Simulation summary

formula, space group, case, theory, remark, highest-frequency Γ mode without LO–TO splitting [cm-1], experiment
TiPt2Se4Te2, P-3m1, -2% uniaxial strain along [11-20], r2SCAN+D3(BJ), without LO-TO splitting, 284, -
AlAuFeTa, F-43m, -, r2SCAN, not the ground state; without LO-TO splitting, 249, -
antiperovskite Sr3PbO, Pm-3m, -1% biaxial strain in the (110) plane, PBEsol, without LO-TO splitting, 255, -
AgCuIn4, P4/mmm, -, PBEsol, without LO-TO splitting, 167, -
Ag2CdGeS4, I-42m, +1% uniaxial strain along [100], PET-OMat-S (machine-learned potential), without LO-TO splitting, 343, -
MgS2TeZn2, Imm2, -, r2SCAN, without LO-TO splitting, 347, -
MgHgZn3Te5, R3m, -, PET-MAD-S 1.6 (machine-learned potential), without LO-TO splitting, 288, -
BSeF, Amm2, on the lattice of BSF, HSE06+D3, without LO-TO splitting, 1371, -
Ca2PtGaO6, R-3, at 4 GPa, PBEsol, without LO-TO splitting, 747, -
Pd3Sc2Y, P4/mmm, -, PET-OMat-S (machine-learned potential), without LO-TO splitting, 231, -
CoGeIrTi, I-4m2, +2% uniaxial strain along [001], PET-OMat-S (machine-learned potential), without LO-TO splitting, 279, -
Al4As3B2P3, P3m1, -, r2SCAN, without LO-TO splitting, 652, -
GeSi3, P3m1, -, r2SCAN, without LO-TO splitting, 500, "Si0.75Ge0.25 (diamond-type random alloy, Fd-3m): highest zone-centre phonon = 502 cm⁻¹ (film, 300 K, Raman scattering)"
F6PdRb2, P-3m1, -, r2SCAN, without LO-TO splitting, 582, -
GaSc3Zn2, P-3m1, -0.8% biaxial strain in the (0001) plane, PET-OMat-S (machine-learned potential), without LO-TO splitting, 235, -
BaCu2O2, I41/amd, +6.75% shear strain between [001] and [100], r2SCAN, without LO-TO splitting, 614, -